{"compound": "orthorhombic Sc2AlN3", "space_group": "Immm", "system": "-1.5% biaxial strain in the (001) plane", "method": "CHGNet 0.3.0+D3(BJ) (machine-learned potential)", "remark": "without LO-TO splitting", "highest Γ-point phonon frequency [1/cm]": 542}
{"compound": "tetragonal Ba4Hf3ZrO10S2", "space_group": "P4mm", "system": "+2% biaxial strain in the (001) plane", "method": "PBE", "calculated minimum direct band gap [eV]": 2.184}
{"compound": "SnGeSeTe", "system": "freestanding sheet, -1.6% uniaxial strain along a shortest lattice vector", "method": "rSCAN", "remark": "doubtful", "electron affinity χ [eV]": 3.45}
{"compound": "WMoN2", "space_group": "P-3m1", "system": "-0.5% uniaxial strain along [0001]", "method": "PET-OMat-S (machine-learned potential)", "cell volume per atom [A^3/atom]": 10.1}
{"compound": "hexagonal Zr2V12GaPb11", "space_group": "P-6m2", "method": "PBE", "magnetization M [μB/atom]": 0.00}
{"compound": "tetragonal V3In2O8", "space_group": "P4bm", "method": "r2SCAN", "largest atomic spin magnetic moment [Bohr magnetons]": 0.970}
{"compound": "hexagonal PdNiSi", "space_group": "P-62m", "system": "+4.5% uniaxial strain along [0001]", "method": "LDA", "calculated band gap [eV]": 0.00}
{"compound": "orthorhombic VMnB4", "space_group": "Pmmm", "system": "+2.4% biaxial strain in the (100) plane", "method": "LDA", "density of electronic states g(E) within roughly 0.2 eV on either side of the Fermi level [states/eV per atom]": 0.483, "spin polarization near E_F [%]": 8.26, "largest atomic spin magnetic moment [Bohr magnetons]": 1.582}
{"compound": "PbCdSe2", "space_group": "R-3m", "method": "revPBE", "average electron effective mass [m_e]": 0.20}
{"compound": "MoTeSe", "system": "freestanding sheet", "method": "r2SCAN", "IP [eV]": 5.20}
{"compound": "AlN", "space_group": "P63/mmc", "method": "MEAM (force field)", "lowest zone-centre optic mode frequency (negative when imaginary) [1/cm]": 174.6}
{"compound": "hexagonal MoWSe2Te2", "space_group": "P-6m2", "method": "rev-vdW-DF2", "mass per unit volume [g cm⁻³]": 8.391, "avg. NN distance r_NN [angstrom]": 2.643, "lattice parameter along the a axis [angstrom]": 3.418, "lattice parameter c [angstrom]": 13.55, "average Mo-site bond length (6 nearest neighbors) [angstrom]": 2.566}
{"compound": "monoclinic W2GeSi3", "space_group": "C2/m", "system": "+1% uniaxial strain along [100]", "method": "PBE", "density of electronic states g(E) within roughly 0.4 eV on either side of the Fermi level [states/eV per atom]": 0.165}
{"compound": "monoclinic RuNiGeSi", "space_group": "Pm", "system": "-3% biaxial strain in the (001) plane, other dimensions held", "method": "PBE", "avg. NN distance r_NN [angstrom]": 2.337, "d_min(Si–first shell) [angstrom]": 2.299, "distance from silicon to the furthest atom in its first coordination sphere [angstrom]": 2.628}
{"compound": "monoclinic CrGa4", "space_group": "C2/m", "system": "+2% biaxial strain in the (001) plane", "method": "PBE", "calculated band gap [eV]": 0.00}
{"compound": "W2MoS3Se3", "system": "freestanding sheet, +3.6% uniaxial strain in its plane, at right angles to a shortest lattice vector, other dimensions held", "method": "BLYP", "remark": "doubtful", "IP [eV]": 5.09}
{"compound": "triclinic In4P3Cl3", "space_group": "P-1", "system": "-1% biaxial strain in the (001) plane", "method": "PBE+D3(BJ)", "lattice parameter along the a axis [angstrom]": 4.105, "unit cell dimension b [angstrom]": 6.734, "lattice parameter c [angstrom]": 8.773, "mass per unit volume [g cm⁻³]": 4.519, "avg. NN distance r_NN [angstrom]": 2.539, "d_min(Cl–first shell) [angstrom]": 2.607}
{"compound": "trigonal HfSi7C8", "space_group": "P3m1", "method": "PBEsol", "average electron effective mass [m_e]": 1.13}
{"compound": "tetragonal AuPt", "space_group": "P4/mmm", "method": "PBEsol", "θ_D from elastic constants [K]": 187.8}
{"compound": "rhombohedral Ge4SnSiN8", "space_group": "R3m", "system": "-0.5% biaxial strain in the (0001) plane", "method": "revPBE", "cell volume per atom [A^3/atom]": 10.6}
{"compound": "tetragonal YSc2InN4", "space_group": "I-4m2", "system": "+1.6% uniaxial strain along [110]", "method": "PBEsol", "average electron effective mass [m_e]": 0.29}
{"compound": "monoclinic In6Ga2Se5S3", "space_group": "Pm", "system": "-2.4% biaxial strain in the (001) plane, other dimensions held", "method": "LDA", "orientationally averaged effective hole mass (harmonic average) [m_e]": 0.224, "E_strained − E_unstrained [meV atom⁻¹]": 10.20, "direction-averaged in-plane stress σ_ip (positive for tension) [GPa]": -2.732}
{"compound": "tetragonal SrAl2SnO6", "space_group": "P4/mmm", "method": "PBEsol", "mass per unit volume [g cm⁻³]": 5.766, "avg. NN distance r_NN [angstrom]": 1.993, "lattice parameter along the a axis [angstrom]": 3.738, "lattice parameter c [angstrom]": 7.342, "average Sn-site bond length (12 nearest neighbors) [angstrom]": 2.546}
{"compound": "trigonal SnPt2Te6", "space_group": "P-3m1", "system": "-2.4% uniaxial strain along [0001]", "method": "PBE+D3(BJ)", "average transverse strain [%]": 0.671}
{"compound": "orthorhombic NbReB", "space_group": "Fmmm", "method": "PBEsol", "density of electronic states g(E) within roughly 0.2 eV on either side of the Fermi level [states/eV per atom]": 0.672}
{"compound": "rhombohedral Rb2Li2AsBr", "space_group": "R3m", "system": "on the lattice of K2Li2AsBr", "method": "PBEsol", "avg. NN distance r_NN [angstrom]": 2.888, "mean distance between the Rb site and its first-shell neighbors [angstrom]": 3.213}
{"compound": "monoclinic MoCrSb4", "space_group": "P2/m", "method": "PBEsol", "magnetization M [μB/atom]": 0.00}
{"compound": "orthorhombic BN", "space_group": "Fmm2", "system": "+1.2% uniaxial strain along [100]", "method": "GFN1-xTB (tight binding)", "calculated minimum direct band gap [eV]": 3.822, "measured": "BN (hexagonal layered, P63/mmc): smallest direct gap 6.36 eV (film, 300 K, photocurrent excitation spectroscopy)"}
{"compound": "zinc-blende InN", "method": "LDA", "bulk modulus B_0 [GPa]": 144, "measured": "InN (wurtzite, P63mc): bulk modulus 139 GPa (X-ray)"}
{"compound": "rhombohedral BiSb3Te6", "space_group": "R3m", "system": "-2.4% uniaxial strain along [1-100]", "method": "PBE+D3", "cell volume per atom [A^3/atom]": 33.2}
{"compound": "ZrPtSe2Te2", "system": "freestanding sheet", "method": "r2SCAN", "calculated band gap [eV]": 0.42}
{"compound": "CdNiTiTe4", "system": "freestanding sheet, +1.5% biaxial strain in its plane", "method": "PBE", "avg. NN distance r_NN [angstrom]": 2.760, "z_max − z_min of the atomic positions [angstrom]": 10.55, "d_min(Ti–first shell) [angstrom]": 2.765, "distance from titanium to the furthest atom in its first coordination sphere [angstrom]": 2.901}